compound  symmetry  system  theory  remark  mean atomic volume [Å^3/atom]  lab value
CuSn2  Fm-3m  -  hybrid DFT (HSE06)  -  22.5  -
InGaTe  P3m1, #156  +2% axial strain in the [0001] direction  HISS+SOC  -  28.1  -
Co3Al2Si  P4/mmm, #123  -  HSE12  doubtful  11.1  -
Ga3Al4P7  I-4m2, #119  -  hybrid DFT (HSE06)  -  20.5  -
LaCl  C2/m  -  r²SCAN+D3(BJ)  -  32.1  -
CsCl-type CoSi  -  +0.5% axial strain in the [001] direction  DFT (PBEsol)  -  10.4  -
Sr2OI2  Ibam, #72  biaxial ε_∥ = -1%, (100) plane  DFT (PBEsol)  -  30.6  unstrained Sr2OI2 (Ibam): volume 31.09 Å³/atom (173 K, diffraction)
CoPt5Fe2  I4/mmm, #139  -  DFT (r2SCAN)  -  14.2  -
Hf2CSi  P6_3/mmc, #194  -  hybrid DFT (HSE06)  -  15.5  -
ScAlN2  P4/mmm  +2.4% biaxial strain in the (001) plane  DFT (PBEsol)  -  10.3  -
CdGa2S4  P-42m  -  hybrid DFT (HSE06)  -  22.9  CdGa2S4 (I-4): volume 22.37 Å³/atom (diffraction)
SrGe4Se5  Immm, #71  -  hybrid DFT (HSE06)  -  24.1  -